LaPt5 (space group P6/mmm) was studied in DFT-PBEsol, where its cell volume per atom equals 18 Å³/atom. Experimentally, it has a volume of 18.42 Å³/atom (diffraction).
Ga6P5N (space group Cm) was studied in MACE-MPA-0 (machine-learned potential), where its cell volume per atom equals 19 Å³/atom.